First-principles data

Calculations on tetragonal TaW4 (space group I4/m) (pH: 0) with a Pourbaix diagram (r2SCAN, with tabulated energies of ions and oxides) yield a ΔG_pbx (pH 0, 0.3 V) of 2.86 eV per atom, a fraction of non-O, non-H atoms dissolved or released as gas at pH 0 and 0.3 V of 0.00 % and a PBR based on oxygen-containing solid products (pH 0, 0.3 V) of 3.3.